Within DFT-LDA, trigonal Ge2SbGaTe5 in P3m1, no. 156 (under biaxial strain of +3% in the (0001) plane) is found to have a cell volume per atom of 28 Å³ per atom.
HfZrN2 in P4/mmm (on the lattice of HfTiN2) was studied in DFT (PBE), where its density of states N(E) averaged over approximately EF ± 0.2 eV equals 0.276 states/eV per atom, its average electron speed at the Fermi level equals 11.08 10⁵ m/s, its polycrystalline shear modulus in the Voigt-Reuss-Hill approximation equals 201.6 GPa, its Hill Young's modulus EH equals 516.2 GPa, its second-order elastic constant C11 equals 651.1 GPa and its second-order elastic constant C12 equals 371.6 GPa.
Within RPBE, TiWO5 in Pm is found to have a formation energy of -2.4 eV atom⁻¹.
Within revPBE, cristobalite-type boron phosphate in I-4, no. 82 is found to have a theoretical bandgap energy of 7.2 eV.
rhombohedral SnGeSi6 in R3m, no. 160 was studied in B3PW91, where its theoretical direct band gap equals 1.234 eV.
Ba2HfVO6 in P4/mmm was studied in DFT (PBE), where its ρ equals 7.241 g/cc, its average nearest-neighbor distance ⟨dNN⟩ equals 2.175 angstrom, its lattice parameter along the a axis equals 4.113 angstrom, its lattice parameter c equals 8.135 angstrom and its average nearest-neighbor distance at the 6-coordinate V site equals 2.017 angstrom.
Within DFT (PBEsol), a two-dimensional structure of NbSe2 (niobium diselenide) (+1% equibiaxial in-plane strain) (remark: without LO-TO splitting) is found to have a highest phonon wavenumber at q = 0 (without LO–TO splitting) of 288 cm⁻¹.
Within HSE06@PBE, cubic perovskite YAlO3 in Pm-3m is found to have a theoretical bandgap energy of 4.7 eV.
tetragonal Pb2ZrNbO6 in P4/mmm, no. 123 was studied in r2SCAN meta-GGA, where its density of states N(E) averaged over approximately EF ± 0.2 eV equals 0.445 states/eV per atom.
cubic double perovskite Ba2BiTaO6 (uniaxial [001] strain of +1.5%, laterally clamped) was studied in PET-MAD-S 1.6+D3(BJ) (machine-learned potential), where its strain energy Es equals 2.917 meV atom⁻¹ and its σ (uniaxial, tension positive) equals 3.844 GPa.
Cs2AgYBr6 in P4/mmm (P4/mmm order with 67% unlike pairs) was studied in r2SCAN meta-GGA, where its energy relative to the ordered Fm-3m structure equals 26.31 meV atom⁻¹.
WC-type zirconium monosulfide was studied in PET-OMat-S (machine-learned potential), where its cell volume per atom equals 18 Å³ per atom. When ZrS (P4/nmm) is measured, the volume is 19.88 Å³/atom (diffraction).